DFT results

According to r2SCAN+SOC, Sc3Cu2Cd (space group P4/mmm) has a mean density of states in a window of roughly ±0.2 eV centred on EF of 0.636 states/eV per atom.
According to DFT (PBEsol), Fe3 Ni1 Si4 (space group R3) has a mean density of states in a window of roughly ±0.2 eV centred on EF of 0.496 states/eV per atom, a spin polarization near EF of -54.64 % and a maximum spin magnetic moment on a single atom of 0.652 μB.
According to PBE0@PBE, O6 Te1 W1 (space group P2/m) has a calculated energy gap of 3.49 eV.
At the DFT (PBEsol) level, CsScSe2 (space group Immm) (at 8 GPa) shows an atomic volume of 27.1 Å3/atom.
According to PET-OMAD-S (machine-learned potential), Cs4Au2AsP (space group Amm2) (-1.6% uniaxial strain along [100]) has an elastic strain energy of 0.420 meV/atom and a uniaxial stress σ (positive in tension) of -0.242 GPa.
According to OFR2, TiFeAs (space group P-62m) has a mean density of states in a window of roughly ±0.2 eV centred on EF of 0.788 states/eV per atom.
At the Stillinger-Weber (force field) level, ZnSe (space group P42/mnm) (+0.75% biaxial strain in the (100) plane) shows an elastic strain energy of 0.890 meV/atom and a direction-averaged in-plane stress σip (positive for tension) of 0.771 GPa.
According to PET-OMat-S (machine-learned potential), Fe1 Se6 Zr3 (space group R-3) (remark: without LO-TO splitting) has a top zone-centre optical mode of 248 cm^-1.
At the HSE06 hybrid DFT level, Ag2 Cu1 Ru2 (space group I4/mmm) shows a K0 of 125 GPa.
According to optB88-vdW, Cu2GeS3 (space group Imm2) (+4.5% biaxial strain in the (100) plane) has a calculated energy gap of 0.00 eV. When unstrained Cu2GeS3 (Cc) is measured, the band gap is 1.65 eV (powder, 295 K, quantum-efficiency edge).
According to PET-OMat-S (machine-learned potential), Ni1 Pd1 Sn2 Sr1 (space group P4/nmm) has a lowest zone-center optical phonon frequency (negative if imaginary) of -41.28 cm^-1.
According to HSE06 hybrid DFT, CuAlS2 (copper aluminum disulfide) (space group R-3m) has a calculated smallest direct gap of 3.391 eV and a hole eff. mass (directional harmonic avg.) of 0.639 m_0. When CuAlS2 (I-42d) is measured, the hole mass is 1.1 m_e (single crystal, heavy holes, topmost valence band V1, from exciton translation mass 1.0-1.3, exciton reflectivity analysis). When CuAlS2 (chalcopyrite, I-42d) is measured, the band gap is 3.5 eV (298 K).